First-principles data

Experiment gives unstrained GeTe (rhombohedral ferroelectric, R3m) a highest zone-centre phonon of 127 cm⁻¹ (Raman scattering). With DFT-PBE, we obtain for alpha-GeTe (R3m) (+0.8% biaxial strain in the (0001) plane) (remark: without LO-TO splitting) a top optical phonon of 133 cm⁻¹.
Calculations on Ti$_3$VO$_8$ (C2/m) ((100) plane strained biaxially by -0.75%) with DFT-PBEsol yield a lattice constant a of 9.247 Å, a lattice constant b of 5.783 Å, a lattice constant c of 4.543 Å, a density of 4.409 g/cm³, a mean distance to the nearest neighbour of 1.917 Å and a shortest distance from Ti to its first shell of neighbours of 1.924 Å.
When unstrained Ag2O (cubic, Pn-3m) is measured, the density is 7.22 g/cm³ (298 K). Calculations on cubic silver(I) oxide (Pn$\bar{3}$m) ((110) plane strained biaxially by +0.8%) with DFT-PBEsol yield a density of 7.403 g/cm³, a mean distance to the nearest neighbour of 2.036 Å, a shortest distance from Ag to its first shell of neighbours of 2.036 Å, a longest distance from Ag to its first shell of neighbours of 2.037 Å and a strain normal to the (110) plane of -1.667 %.
Calculations on HfZr$_3$O$_8$ (I$\bar{4}$2m) with DFT-HSE06 yield a theoretical band gap of 5.84 eV.